According to BLYP, Si2GeO6 (space group C222) (biaxial ε_∥ = -1.6%, (001) plane) (remark: doubtful) has a m_h* (harmonic average over directions) of 2.442 m0.

According to LDA+SOC, molybdenum diboride (MoB2) (space group P6/mmm) (lattice parameters set to VB2 values) has an average DOS within approximately ±0.2 eV of the Fermi level of 0.406 states/eV per atom and a mean magnitude of the group velocity on the Fermi surface of 7.375 10⁵ m/s.

At the DFT-LDA level, h-magnesia (space group P63/mmc) (+2.25% uniaxial strain parallel to [0001]) shows a cell volume per atom of 10.8 A^3/atom. Experiment gives unstrained MgO (Fm-3m) a volume of 9.34 Å³/atom (diffraction).

At the r2SCAN meta-GGA level, a nanosheet of ordered PtSe0.25S1.75 (biaxially strained in plane by +0.5%) (remark: doubtful) shows an electron affinity of 4.71 eV.

At the r²SCAN+rVV10 level, La2Co3 (space group Cmce) (+2.4% uniaxial strain along [001]) shows a calculated bandgap energy of 0.00 eV.

At the MACE-MPA-0 (machine-learned potential) level, Si5Ge3Sn2 (space group R3m) (+1.5% biaxial strain in the (0001) plane) shows a cell volume per atom of 24.4 A^3/atom.

According to vdW-DF, ScInAlGaO6 (space group R3) (-2.25% biaxial strain in the (0001) plane) has a m_h* (harmonic average over directions) of 2.034 m0.

According to DFT (PBE), SiGe (space group Cm) (+1% biaxial strain in the (001) plane) has a calculated E_g (direct) of 0.503 eV.

According to HSE06@PBE, ordered Sn0.5Si0.5C (space group P-4m2) has a calculated E_g (direct) of 2.769 eV.

At the DFT (PBE) level, HfTi5C3N3 (space group Pm) shows a ΔE_f of -1.33 eV atom⁻¹.

According to HSE06@PBE, AgInAsCl (space group P3m1) (+2% biaxial strain in the (0001) plane, other dimensions held) has a calculated bandgap energy of 0.89 eV.

According to DFT-LDA, anti-NiAs-type niobium mononitride (biaxial ε_∥ = +3%, (0001) plane) has an average DOS within approximately ±0.2 eV of the Fermi level of 0.259 states/eV per atom, a mean magnitude of the group velocity on the Fermi surface of 4.975 10⁵ m/s, a strain energy E_s of 41.43 meV/atom and a mean biaxial stress (tension positive) of 20.67 GPa.

According to rigid-ion Morse (force field), tetragonal rutile stannic oxide (+1.6% [001] uniaxial strain, lateral dimensions fixed) has a strain energy E_s of 3.914 meV/atom and a stress along the uniaxial loading direction (positive for tension) of 6.447 GPa.

According to rVV10, GeSc2Se2Te2 (space group R3m) has a ΔE_f of -1.07 eV atom⁻¹.

According to PBEsol+D3(BJ), In3Cu5O4 (space group P2) (remark: doubtful) has an average DOS within approximately ±0.4 eV of the Fermi level of 0.187 states/eV per atom.

At the r2SCAN meta-GGA level, Rb4MnCo3F12 (space group Cmmm) shows a largest on-site spin moment of 4.610 μB.

According to PBE+U, Y2CoCrO6 (space group P21/c) has a ΔE_f of -2.93 eV atom⁻¹.

At the revPBE level, Ni2GaBi (space group Pmn21) (biaxial ε_∥ = -1.6%, (001) plane) shows an average DOS within approximately ±0.2 eV of the Fermi level of 0.592 states/eV per atom.

According to DFT (PBE), NbSiC2 (space group P3m1) (biaxial ε_∥ = +2.4%, (11-20) plane) has a cell volume per atom of 12.8 A^3/atom.

At the PW91 level, Ru6Ge2Si (space group P-6) (biaxial ε_∥ = -0.5%, (0001) plane) shows an average DOS within approximately ±0.2 eV of the Fermi level of 0.832 states/eV per atom, a strain energy E_s of 0.891 meV/atom and a mean biaxial stress (tension positive) of -1.979 GPa.

According to DFT-LDA, a nanosheet of GeBi2Se2Te2 (remark: doubtful) has a VBM depth below vacuum of 5.98 eV.

At the r2SCAN meta-GGA level, Cs5Mn3O6 (space group I-42d) shows a total magnetic moment per atom of 1.00 μB/atom.

At the HSE06@PBE level, K4AgAuSbAs (space group Cm) shows a calculated E_g (direct) of 1.768 eV.

At the MACE-MPA-0 (machine-learned potential) level, Mg10AlAs (space group Amm2) shows a ΔE_f of -0.02 eV atom⁻¹.

At the PET-MAD-S 1.6 (machine-learned potential) level, Y2AuCuSb4 (space group P-4m2) (+3% biaxial strain in the (001) plane) shows a cell volume per atom of 24.0 A^3/atom.

At the DFT (PBE) level, ordered Ge0.5Si0.5O2 (space group P2) shows a cell volume per atom of 13.8 A^3/atom.

At the r²SCAN+D4 level, ordered InP0.5As0.5 (space group R3m) (remark: without LO-TO splitting) shows a maximum zone-center phonon frequency (no LO-TO splitting) of 309 cm-1.

At the PET-MAD-S 1.6 (machine-learned potential) level, W2MoS9 (space group P-3m1) shows a lowest optical phonon frequency at Γ (imaginary shown as negative) of -44.82 cm-1.

At the PBE+U level, Cr5Fe6AlO16 (space group Cm) shows a cell volume per atom of 11.0 A^3/atom.

According to r²SCAN+D4, Mg3Zn2CdSe6 (space group P31m) has a C33 of 93.44 GPa, a C44 of 16.56 GPa, a Poisson's ratio (Hill) of 0.344, a speed of sound (longitudinal, polycrystalline) of 4.342 km s⁻¹, an isotropic aggregate V_S of 2.120 km s⁻¹ and a Debye characteristic temperature from elastic data of 241.9 K.

At the LAK level, HgZnTe2 (space group R3m) (+4.5% shear strain between [1-100] and [0001]) shows a calculated bandgap energy of 0.31 eV.

According to DFT (PBE), AuIn2Sb2 (space group C2/c) has an average DOS within approximately ±0.2 eV of the Fermi level of 0.407 states/eV per atom.